PBEsol gives Ca2N2S (C2/c, #15) an atomic volume of 16.9 Å³ per atom.
SevenNet-0 (machine-learned potential) predicts that h-TiAl2 has an atomic volume of 16.0 Å³ per atom. Experiment gives it a volume of 16.09 Å³/atom (diffraction).
MACE-MPA-0 (machine-learned potential) gives Mn2NiMg3 (P4/mmm, #123) a lowest ω_opt(Γ) (< 0 if imaginary) of 104.8 cm^-1.
PBEsol predicts that PtNiCu2Al6 (P3m1, #156) ((0001) plane strained biaxially by +1%) has an atomic volume of 15.0 Å³ per atom.
HSE06 predicts that BaLaNO (R3m, #160) has an atomic volume of 19.7 Å³ per atom.
HISS predicts that SiH2Br2 (C2/c, #15) has a computed minimum direct band gap of 6.804 eV and a hole effective mass (harmonic mean over directions) of 2.939 m0.
HSE06+D3(BJ) gives Zn2Sc2S2Se3 (P-3m1, #164) (at the lattice parameters of Zn2Al2S2Se3) a computed band-gap energy of 1.11 eV.
PET-OMat-S (machine-learned potential) predicts that Nb2Pt5Al (Pmmm, #47) has a bulk modulus K of 230 GPa.
HSE06+D3 gives C4H4Cl2 (P-1, #2) (under 6 GPa pressure) an effective mass of electrons of 0.72 m0.
r2SCAN predicts that tetragonal yttrium orthoniobate (I4_1/a, #88) ((001) plane strained biaxially by +2%) has an effective mass of electrons of 2.20 m0.
PBEsol predicts that Mo4TiSSe9 (P3m1) has an electronic density of states near the Fermi level (within about 0.4 eV) of 0.539 states/eV per atom.
rev-vdW-DF2 gives GeBiSbTe4 (Cm, #8) (-3.6% biaxial (100) strain at constant perpendicular cell length) a computed band-gap energy of 0.00 eV. In the lab, unstrained GeBiSbTe4 (trigonal, R-3m) shows a band gap of 0.2 eV.